Crystal	Space group	Functional	K_0 [GPa]	expt.
ScGa(BO3)2	R-3	r2SCAN meta-GGA	194	-
CuAuS	Pbcm	r2SCAN meta-GGA	33	-
monoclinic TaS3	P21/m	r2SCAN+rVV10	48	-
Mg3ZnO4	Pmn21	r2SCAN meta-GGA	130	-
NbV3O8	Amm2	r2SCAN+U	201	-
TaNi4Al3	Im-3m	r2SCAN meta-GGA	191	-
SmAgIn2	I4/mmm	r2SCAN meta-GGA	67	-
BaZnPF	P4/nmm	r2SCAN+rVV10	63	-
NaLiSe	Pnma	r2SCAN+rVV10	35	-
La3Al5O12	Ia-3d	r2SCAN meta-GGA	172	-
Zr5Al3N	P63/mcm	r2SCAN meta-GGA	120	-
Sc2SeS2	Immm	r2SCAN meta-GGA	61	-
Lu2CI2	R-3m	r2SCAN+D4	36	-
B20-type MnGe	-	r2SCAN meta-GGA	78	bulk modulus 106 GPa (cubic B20, powder, neutron diffraction under pressure)
GaSnO2	R-3m	r2SCAN meta-GGA	147	-
InIrO4	P21/c	r2SCAN meta-GGA	205	-
La3Te4	I-43d	r2SCAN meta-GGA	54	bulk modulus 50 GPa (experimental value quoted in Table 1)
Tm2Ta3Si4	P21/c	r2SCAN meta-GGA	163	-
HfZrO4	P-4m2	r2SCAN meta-GGA	195	-
Zr3C2S	P63/mmc	r2SCAN meta-GGA	187	-
Ag2AsSe3	P-1	r2SCAN meta-GGA	23	-
CaZn2As2	P-3m1	r2SCAN+rVV10	68	-
Sb3Se4	C2/m	r2SCAN+rVV10	31	-
BiNiTe	Pmn21	r2SCAN+rVV10	85	-
SrZr3N4	R-3m	r2SCAN meta-GGA	205	-
W2AlSi3	P4mm	r2SCAN meta-GGA	217	-
Pt3Ag4	C2/m	r2SCAN meta-GGA	153	-
SrZnMn(PO4)2	P-1	r2SCAN+U	84	-
Mg2SnSiAs4	I-4	r2SCAN meta-GGA	59	-
Ni7Al	I4/mmm	r2SCAN meta-GGA	204	-
BaGd2NiO5	Immm	r2SCAN+U	139	-
CaLa2PtO6	P21/c	r2SCAN meta-GGA	151	-